First-principles data

[PET-OMat-S (machine-learned potential)] tetragonal SnSi2 (tin silicide) (I41/amd): heat of formation = 0.15 eV per atom
[PBEsol] LuScSi2O7 (C2), neutral O vacancy (site 3 of 4), 33-atom cell: average outward relaxation of the first-neighbor shell around the defect = -0.302 angstrom, largest atomic shift in the host crystal = 0.314 angstrom
[r2SCAN] (001) rock-salt magnesium sulfide surface (Fm-3m), 7.8 Å thick: surface energy γ = 0.51 J/m^2
[revPBE] (110) zinc-blende gallium phosphide surface (F-43m), 13.6 Å thick: CBM depth below vacuum = 4.11 eV [experiment: electron affinity = 3.74 eV ((110) face, photoemission ionisation energy less the band gap)]
[LDA] protactinium diantimonide, thin film exposing the (100) face, ~9 Å thick, outermost Sb replaced by Pb (remark: doubtful): net magnetization = 0.00 Bohr magnetons per atom
[PBE+D3(BJ)] stage-2 lithiated graphite (LiC12), free-standing 2D crystal, layer number N = 1: energy of cleavage = 0.35 J/m^2
[PBE] L10 NiCu (P4/mmm): avg. Fermi velocity v_F = 2.904 10⁵ m/s
[PBEsol] orthorhombic Ta2S5 (tantalum sulfide) (Pmmn): lattice parameter a = 4.622 angstrom, b-axis lattice constant = 15.00 angstrom, cell parameter along the c axis = 5.113 angstrom, density = 4.893 g/cc, mean nearest-neighbour (NN) spacing = 2.266 angstrom, minimum interatomic distance = 2.159 angstrom
[HSE06] molybdenum disulfide, free-standing 2D crystal: ionization energy = 6.30 eV
[LDA] rhombohedral BiSbSe3 (R3m), free-standing 2D crystal, 3 layers thick: CBM depth below vacuum = 5.36 eV
[PBEsol] AlInO3 (R3c), (11-20) surface, 7.7 Å film: surface energy γ = 1.41 J/m^2
[SCAN] (010) orthorhombic tin monosulfide surface (Pnma), 8.0 Å thick: surface energy γ = 0.48 J/m^2
[PET-OMat-S (machine-learned potential)] (11-20) trigonal Ag-Cu-Al compound Ag2CuAl surface (P3m1), 8.5 Å thick: surface energy γ = 0.99 J/m^2
[PBE] B20 RuGe (remark: doubtful: the gap is so narrow that the bands may be crossed or inverted): calculated energy band gap = 0.12 eV [experiment: band gap = 0.15 eV (B20 cubic, ceramic, electrical resistivity)]
[LDA] (10-10) wurtzite aluminum arsenide surface, 13.8 Å thick: calculated E_g (direct) = 1.575 eV [experiment: bulk AlAs (F-43m): smallest direct gap = 3.02 eV (300 K)]
[PBEsol] monoclinic MgCdZnO3 (magnesium cadmium zinc oxide) (P21), neutral vacant Mg site, 24-atom supercell: calculated widest band gap in the vicinity of the Fermi level = 0.911 eV, calculated energy gap between occupied and unoccupied states = 0.000 eV